DFT results

- wurtzite ZnSe: MACE-MPA-0 (machine-learned potential) volume 23.8 Å³/atom; vs experiment: volume = 22.39 Å³/atom (diffraction)
- hexagonal AuNiIn [#194]: MACE-MPA-0 (machine-learned potential) volume 16.5 Å³/atom
- monoclinic Pd₃Ni₅ [#6], under biaxial strain of -1.2% in the (001) plane: DFT-PBEsol volume 12.0 Å³/atom
- hexagonal RbNaBeF₄ [#173]: SevenNet-0 (machine-learned potential) volume 17.1 Å³/atom